Simulation summary

TiVSi₂ (Pmmm, No. 47) | DFT (PBE) | density of electronic states g(E) within roughly 0.2 eV on either side of the Fermi level: 0.704 states/eV per atom | average vF: 3.661 10⁵ m/s | modulus of rigidity (Hill average): 57.17 GPa | polycrystalline Young's modulus (Hill): 151.8 GPa | Hill-averaged Poisson ratio: 0.328 | polycrystalline longitudinal sound velocity: 6.918 km s⁻¹
gold | DFT (r2SCAN) | bulk elastic modulus: 154 GPa [observed: bulk modulus = 167 GPa (fcc, ultrasonic)]
Fe2Ni3 (R-3m) | DFT (PBEsol) | cell length a: 2.467 Å | lattice parameter c: 30.49 Å | theoretical density: 8.922 g/cm3 | average nearest-neighbor distance: 2.457 Å | minimum first-shell coordination distance d_min of Ni: 2.455 Å | first-shell Ni bond distance (max.): 2.469 Å
MgHgSe₂ (R3m, No. 160), at 4.5 gigapascals | DFT (PBEsol) | volume: 25 Å³ per atom
Cs₂PbGeI₆ (P4/mmm, No. 123) | AM05 | theoretical min. direct gap: 0.846 eV
YScGaN₃ (C2/m, No. 12), using the YScAlN₃ cell parameters | optB88-vdW | hole effective mass (harmonic mean over directions): 0.451 mₑ
Sr2HfTiO6 (Pmm2) | MACE-MPA-0 (machine-learned potential) | softest optical mode frequency at q = 0 (negative if unstable): -159.9 cm-1
Li₂TaNbO₆ (C2, No. 5), +1.5% [010] uniaxial strain, lateral dimensions fixed | DFT (PBE) | hole effective mass (harmonic mean over directions): 1.583 mₑ | strain energy per atom: 1.471 meV atom⁻¹ | σ (uniaxial, tension positive): 2.950 GPa
yttrium monoaluminate (R32, No. 155) | AM05 | volume: 11 Å³ per atom [observed: YAlO3 (P63/mmc): volume = 12.34 Å³/atom (diffraction)]
MoReS₂Se₂, 2D sheet, uniaxial strain εyy = +1.5%, y in-plane and ⊥ shortest lattice vector | DFT (PBEsol) | density of electronic states g(E) within roughly 0.2 eV on either side of the Fermi level: 0.462 states/eV per atom | strain energy per atom: 1.622 meV atom⁻¹ | uniaxial stress (tension positive): 1.232 N/m
MnCu₂As (I4₁/amd, No. 141) | DFT (PBE) | volume: 14 Å³ per atom
ScB₇N₈ (Pmm2, No. 25) | DFT (LDA) | enthalpy of formation: -1.0 eV per atom
Li6SiWTe8 (P-42m), +0.8% biaxial strain in the (001) plane | DFT (PBE) | volume: 37 Å³ per atom
ZrHf₂MoSi₈ (C222, No. 21) | DFT (PBE) | enthalpy of formation: -0.5 eV per atom
CuZnO₂ (P3m1, No. 156) | DFT (PBE) | density of electronic states g(E) within roughly 0.2 eV on either side of the Fermi level: 0.704 states/eV per atom | average vF: 2.054 10⁵ m/s
Ta₃Si₄As₂ (C222, No. 21) | PET-OMat-S (machine-learned potential) | bulk elastic modulus: 162 GPa